DFT results

1. CdZnS$_{2}$ (P3m1): PBEsol bulk modulus K 67 GPa
2. cubic perovskite SrNbO$_{3}$: revPBE volume 13.7 A^3/atom; vs experiment: SrNbO3 (Pnma): volume 13.07 Å³/atom (diffraction)
3. marcasite-type iron diselenide, +2% (010) biaxial strain: PBE largest Se–ligand distance in the first coordination shell 2.636 Å, out-of-plane strain ε$_{⊥}$ for the (010) orientation -0.572 %
4. magnesium germanium nitride (R$\bar{3}$m): PET-MAD-S 1.6 (machine-learned potential) VRH shear modulus G 155.2 GPa, Hill-averaged Young's modulus 373.0 GPa, c$_{11}$ 470.9 GPa, c$_{12}$ 143.3 GPa, c$_{13}$ 43.13 GPa, c$_{33}$ 480.9 GPa
5. MgZnSe$_{2}$ (P$\bar{4}$m2): optB88-vdW direction-averaged hole mass m$_{h}$ (harmonic mean) 0.323 m0
6. PdPtGeSi (Pm), -3.6% uniaxial strain along [001]: r²SCAN cell parameter a 6.172 Å, length of lattice vector b 3.661 Å, unit-cell edge length c 10.95 Å, theoretical density 10.80 g/cm3, mean nearest-neighbor separation 2.433 Å, d$_{min}$(Ge–first shell) 2.458 Å
7. La2PdCoSi4 (Amm2), at 16 GPa: PBEsol volume 16.3 A^3/atom
8. Rb$_{2}$LiVS$_{4}$ (Fddd): PBEsol direction-averaged hole mass m$_{h}$ (harmonic mean) 1.884 m0